| crystal | space group | system | functional | calculated bandgap [eV] | experiment |
|---|---|---|---|---|---|
| ilmenite-type TiSnO3 | - | start: r²SCAN | GW (G0W0 from r²SCAN) | 2.5 | band gap 1.82 eV (powder, diffuse reflectance) |
| NaAgTe6 | Cmmm, #65 | - | r²SCAN+rVV10 | 0.0 | - |
| RhCuH2 | R-3m, #166 | - | r²SCAN | 0.0 | - |
| MgZn2As2 | P-3m1, #164 | - | HSE06 | 0.7 | - |
| CsNaPdP2 | Cmcm, #63 | - | HSE06 | 1.4 | - |
| SrSnGe | Cmcm, #63 | - | r²SCAN | 0.0 | - |
| Ba2B3S6Cl | P-6, #174 | - | HSE06 | 3.4 | - |
| zirconyl sulphate (ZrO(SO4)) | I-4m2, #119 | - | HSE06 | 5.3 | - |
| K2TaNbO6 | Cm | - | HSE06 | 3.6 | KTa0.5Nb0.5O3 (alloy): band gap 3.6 eV |
| strontium diiodide (SrI2) | Fm-3m, #225 | - | HSE06 | 4.0 | - |
| BaVO3F | Pnma, #62 | - | r²SCANh | 4.3 | - |
| Ba2ZnMoO6 | P4/mmm, #123 | - | HSE06 | 0.0 | - |